Calculated properties

rock-salt BaTe (space group Fm-3m), +0.75% biaxial strain in the (001) plane; DFT (LDA); cell volume per atom 41 A^3/atom [measured: unstrained BaTe (Fm-3m): volume 42.62 Å³/atom (diffraction)]
hafnium diselenide (space group R3̄m, #166), 0.5 GPa; rev-vdW-DF2; cell volume per atom 25 A^3/atom
samarium oxysulfide (space group P3̄m1, #164); DFT-PBEsol; cell volume per atom 17 A^3/atom [measured: volume 17.56 Å³/atom (diffraction)]
V₃PdAu (space group Fmm2, #42); DFT-PBEsol (remark: doubtful: it relaxed to a cell whose proportions differ from the given one's by over 8%); cell volume per atom 14 A^3/atom
B2 potassium hydride; DFT-PBEsol; cell volume per atom 19 A^3/atom [measured: KH (Fm-3m): volume 23.15 Å³/atom (diffraction)]
cubic antiperovskite Mg₃NSb; SCAN; cell volume per atom 16 A^3/atom
cubic BaMoO₃, under uniaxial strain of -1% in the [111] direction; HSE12s+SOC; cell volume per atom 13 A^3/atom
VGeAs (space group I4mm, #107); DFT-PBEsol; cell volume per atom 14 A^3/atom
β-cristobalite SiO2 (space group I-42d), -1% uniaxial strain along [110]; mBEEF; cell volume per atom 15 A^3/atom [measured: unstrained SiO2 (P3221): volume 12.56 Å³/atom (diffraction)]
Ni₃In (space group P6₃/mmc, #194), under uniaxial strain of -1.6% in the [11̄00] direction; HISS (remark: doubtful: the cell isn't fully relaxed); cell volume per atom 14 A^3/atom
CaNiGeSi₂ (space group I4mm, #107); vdW-DF3-opt2; cell volume per atom 17 A^3/atom
RbC (space group Immm, #71); MACE-MPA-0 (machine-learned potential); cell volume per atom 29 A^3/atom
WPtGe (space group P4/nmm, #129); DFT-PBEsol; cell volume per atom 16 A^3/atom
TiVGe₂Si₂ (space group C2, #5); DFT-PBEsol; cell volume per atom 14 A^3/atom
strontium orthogermanate (space group Fddd, #70); DFT-PBEsol; cell volume per atom 16 A^3/atom
KCuCdS₂ (space group Cmme, #67); LDA+U; cell volume per atom 22 A^3/atom
Mg₃RhGa₂ (space group Immm, #71), under uniaxial strain of +2% in the [100] direction; r2SCAN+SOC; cell volume per atom 18 A^3/atom
Ti₂MoZn₃ (space group P4/mmm, #123); r2SCAN+SOC; cell volume per atom 15 A^3/atom
3R-molybdenum diselenide, under uniaxial strain of -3% in the [112̄0] direction; DFT (LDA); cell volume per atom 19 A^3/atom
Ti₃Pb (space group Cmcm, #63); DFT-PBEsol; cell volume per atom 18 A^3/atom
Zr2Si3C4Ge (space group R3m), at 6 GPa; hybrid DFT (HSE06); cell volume per atom 14 A^3/atom
Ga₄AlN₂As₃ (space group R3m, #160); DFT-PBEsol; cell volume per atom 18 A^3/atom
Mo₈CuAg (space group P1̄, #2); hybrid DFT (HSE06); cell volume per atom 15 A^3/atom
Ti₃Ru (space group Fm3̄m, #225); HSE12s (remark: doubtful: the cells may be in different spin or electronic states, so their differences needn't come from the stated change); cell volume per atom 15 A^3/atom
Fr₂Mn₂BrCl₅ (space group Amm2, #38), under uniaxial strain of +2.4% in the [100] direction; DFT (r2SCAN) (remark: not the ground state); cell volume per atom 31 A^3/atom
magnesium silicide (space group Fm3̄m, #225), under uniaxial strain of -1.2% in the [001] direction; DFT (r2SCAN); cell volume per atom 21 A^3/atom [measured: unstrained Mg2Si (Fm-3m): volume 21.22 Å³/atom (diffraction)]
MgZnO2 (space group P-6m2), at 4.5 GPa; DFT (LDA); cell volume per atom 11 A^3/atom
RuNi₂Cu (space group P6̄m2, #187); DFT (r2SCAN); cell volume per atom 12 A^3/atom
NbNi2 (space group P6/mmm); MACE-MPA-0 (machine-learned potential); cell volume per atom 13 A^3/atom
Ti₂PtNiAl₂ (space group P6̄m2, #187); DFT (r2SCAN); cell volume per atom 15 A^3/atom
LaZrNi₄Ga₂ (space group P6̄m2, #187); DFT (LDA); cell volume per atom 15 A^3/atom
FrRb₂TaO₄ (space group I4̄2m, #121), (001)-plane biaxial strain: +1%; r2SCAN+D3(BJ)-ATM; cell volume per atom 24 A^3/atom